* KNa2AsO4 (I-42m): PBEsol (remark: without LO-TO splitting) highest zone-center phonon frequency 775 cm-1
* Ga2AlN3 (P3m1), (0001)-plane biaxial strain: +2%: GW (G₀W₀@HSE06) calculated smallest direct gap 4.176 eV; vs experiment: Ga2AlN3 (alloy, P63mc): band gap = 4.09 eV (film, photoluminescence peak)
* Ba2Mg4CoPt (Pm): PBEsol net magnetic moment 0.02 μB/atom
* B2AsP (P-4m2): PBEsol transverse speed of sound in a polycrystal 5.841 km/s, elastic Debye temperature 821.2 K
* WNiGa (Cmmm): r2SCAN density 12.77 g/cm³, mean distance to the nearest neighbour 2.522 Å, lattice constant a 3.984 Å, lattice constant b 10.37 Å, lattice constant c 3.932 Å, mean distance from the Ga site to its 13 nearest neighbours 2.740 Å
* gold(III) chloride (AuCl3) (P2_1/c), (001)-plane biaxial strain: +2%: MACE-MPA-0+D3(BJ) (machine-learned potential) energy relative to the unstrained cell 1.022 meV/atom, mean in-plane stress, positive in tension 0.268 GPa
* MoCo3Si4 (R3): LDA (VWN) calculated band gap 0.00 eV
* β-tin, +2.25% [110]/[001] shear strain: r2SCAN density of states within about 0.2 eV of the Fermi level 0.444 states/eV per atom, mean Fermi velocity 13.20 10⁵ m/s, energy relative to the unstrained cell 0.996 meV/atom, shear stress 0.547 GPa
* MnIr3O8 (R-3m): LDA density of states within about 0.4 eV of the Fermi level 0.696 states/eV per atom, spin polarisation near the Fermi level 1.44 %, largest spin moment on one atom 2.523 μB
* VRh3 (Pm-3m), +0.8% biaxial strain in the (001) plane: vdW-DF-C09 mean Fermi velocity 4.837 10⁵ m/s, energy relative to the unstrained cell 2.632 meV/atom, mean in-plane stress, positive in tension 3.749 GPa
* Mn3Ni2 (P4/mmm): BEEF-vdW (remark: doubtful) net magnetic moment 1.87 μB/atom
* CaMgTi4O10 (Amm2), uniaxially strained by +1% along [001]: r2SCAN calculated smallest direct gap 3.237 eV